Computed values

| Crystal | Symmetry | Case | Theory | Remark | CBM effective mass [m0] | measured |
|---|---|---|---|---|---|---|
| ordered Al0.625In0.125Ga0.25Sb0.25As0.75 | Pm, No. 6 | +2% uniaxial strain along [010], other dimensions held | r2SCAN+rVV10 | doubtful | 0.10 | - |
| K2Sn2O3 | I213 | +1.6% biaxial strain in the (111) plane | WC | doubtful | 0.73 | - |
| In4GaYN6 | Cm | - | optB88-vdW | - | 0.10 | - |
| HfPtS4 | P2/m, No. 10 | -3.6% biaxial strain in the (100) plane | PBE | doubtful | 0.62 | - |
| Sr2SnZrO6 | Fm-3m | - | PBE | - | 0.37 | - |
| LiBiO3 | R-3, No. 148 | - | LDA | - | 0.35 | - |
| defect chalcopyrite CdAl2S4 | I-4 | +1.2% biaxial strain in the (110) plane | PBEsol | - | 0.26 | - |
| ordered Mg0.5Zn0.5Cl2 | C2/m, No. 12 | +1.6% biaxial strain in the (100) plane, other dimensions held | r2SCAN+D4 | - | 0.50 | - |
| ordered SnS1.25Se0.75 | Cm, No. 8 | -3% biaxial strain in the (001) plane, other dimensions held | LDA | doubtful: the gap is so narrow that the bands may be inverted | 0.33 | - |
| ZrSi2N4 | Pm | -1.2% uniaxial strain along [010] | r²SCAN | doubtful: the k-points may have missed a band edge, or a crossing of bands | 1.09 | - |
| Pb3Ti2SnO9 | Cm, No. 8 | +4.5% shear strain between [001] and [010] | PBEsol | doubtful | 1.73 | - |
| Zn4InScO7 | P6_3/mmc, No. 194 | +3% biaxial strain in the (0001) plane | PBE | - | 0.19 | - |
| TaNbN2 | Pc | - | PBEsol | doubtful | 0.44 | - |
| ordered Sn0.5Ge0.5O2 | Pmmm, No. 47 | - | rSCAN | - | 0.19 | - |
| Zn4GeSiO8 | I-4 | - | PBEsol+D3 | - | 0.28 | - |
| ordered Zr0.25Ti0.75O2 | C222, No. 21 | +3% uniaxial strain along [001] | r²SCAN | - | 0.70 | - |
| Si2GeO6 | C222, No. 21 | -1% uniaxial strain along [100] | PBEsol | - | 0.54 | - |
| GeZrO3 | I4/m, No. 87 | at 1.5 GPa | r2SCAN+rVV10 | - | 0.45 | - |
| marcasite RuP2 | - | +3% uniaxial strain along [100] | PBEsol | doubtful: the gap is so narrow that the bands may be inverted | 0.58 | - |
| zinc-blende CdSe | - | - | MS2 | - | 0.09 | CdSe (F-43m): electron mass 0.119 m_e (film, doped, 10.5 nm, 4.2 K, cyclotron resonance) |
| tetragonal ZrO2 | - | +4.5% shear strain between [001] and [100] | AM05 | - | 0.77 | - |
| ordered GeZr0.5Ti0.5O3 | I4mm, No. 107 | - | PBE | - | 0.45 | - |
| Hf2Si2SO7 | Cm, No. 8 | - | LDA | - | 1.53 | - |
| SiGe | C2/m | +0.75% biaxial strain in the (100) plane | PBEsol | doubtful | 0.28 | - |
| NaIO2F2 | Cmcm, No. 63 | - | LDA | doubtful | 1.74 | - |
| SnSi4Ge5 | I-4 | +2% uniaxial strain along [100], other dimensions held | GFN1-xTB (tight binding) | - | 0.33 | - |
| Cu2WS2Se2 | - | sheet, -1.6% biaxial strain in its plane | PBE | doubtful: the differences between the cells may be largely numerical noise or rounding | 1.15 | - |
| ScCu2InO4 | C2/m | +3% biaxial strain in the (010) plane | PBEsol+U | - | 0.45 | - |
| Zn2HfSnO6 | R3, No. 146 | - | optB88-vdW | - | 0.30 | - |
| rhombohedral Al4C3 | R-3m | +2.4% uniaxial strain along [1-100], other dimensions held | revPBE+D3(BJ) | - | 0.31 | - |
| ordered Mg0.2Cd0.2Zn0.6O | R3m, No. 160 | - | PBE | - | 0.15 | - |
| BaPbHf2O6 | P4/mmm, No. 123 | - | r²SCAN | - | 0.82 | - |